According to r2SCAN+rVV10, ZnAgLaAs2 (P3m1) has a density of 6.82 g/cm³, an energy above competing phases of 29 meV/atom and a cohesive energy of 3.85 eV/atom.
According to DFT (r2SCAN), Np2Ir3Ge (P63/mmc) has a volume of 17.9 Å³ per atom.
According to hybrid DFT (HSE06), monoclinic HfO2 (P21/c) has a calculated least direct gap of 5.77 eV. In the lab, it shows a smallest direct gap of 5.61 eV (monoclinic, powder, 300 K, diffuse reflectance).
At the r2SCAN+rVV10 level, Pb4Hg (R-3m) shows a bulk modulus of 46 GPa.
At the DFT (r2SCAN) level, Al2CuS4 (Fd-3m) shows a bulk modulus of 94 GPa.
At the r2SCAN+U level, V4ZnCu3O14 (P1) shows a formation energy of -1.88 eV per atom.
At the r2SCANh level, Pb7Sn8NbTe16 (Cm) shows a calculated band gap of 0.46 eV.
According to DFT (r2SCAN), the (112) surface of Ti2Ta3Mo4 (I4/mmm) has a surface energy of 2.65 J/m².